Calculated properties

formula	symmetry	system	method	remark	result	experimental value
TiSiO4	F-43m	-	rigid-ion Morse (force field)	without LO-TO splitting	highest Γ-point phonon frequency 1057 1/cm	-
monoclinic Cs$_2$PbGeO$_4$	C2, No. 5	-	PBE0@PBE	-	calculated direct band gap 4.511 eV	-
trigonal ZnHg$_5$Te$_6$	P31m, No. 157	-	PET-OMAD-S (machine-learned potential)	-	elastic constant C$_{44}$ 11.74 GPa; ν$_{VRH}$ 0.359; longitudinal acoustic velocity (polycrystalline average) 2.838 km/s; polycrystalline transverse sound velocity 1.331 km/s; Debye characteristic temperature from elastic data 138.6 K	-
zinc-blende GaN	F-43m	-	MACE-MPA-0 (machine-learned potential)	-	theoretical Vickers hardness (H$_v$, empirical model) 14.77 GPa; longitudinal acoustic velocity (polycrystalline average) 6.901 km/s; polycrystalline transverse sound velocity 4.054 km/s; Debye characteristic temperature from elastic data 589.7 K	Knoop hardness = 1830 kgf/mm² (zincblende); GaN (P63mc): longitudinal speed of sound = 7.8 km/s (from the single-crystal elastic constants), transverse speed of sound = 4.44 km/s (from the single-crystal elastic constants), Debye temperature = 653 K (single crystal, from elastic constants, average of measured single-crystal elastic constants)
WMoTe4	P-3m1	-0.8% biaxial strain in the (0001) plane	rev-vdW-DF2	-	hole eff. mass (directional harmonic avg.) 0.578 m0; elastic strain energy 1.633 meV/atom; average in-plane normal stress (+ tensile, − compressive) -1.252 GPa	-
trigonal GeBi$_3$GaTe$_7$	P3m1, No. 156	-	rev-vdW-DF2	-	mean atomic volume 32 Å³ per atom	-
monoclinic LaScTa2O8	Cm, #8	uniaxial [100] strain of -1%	BLYP	doubtful	m$_e$* 1.53 m0	-
cubic Mn$_{21}$B$_6$Pb$_2$	Fm$\bar{3}$m, No. 225	-	GGA-PBE	-	lattice parameter a 10.76 Å	-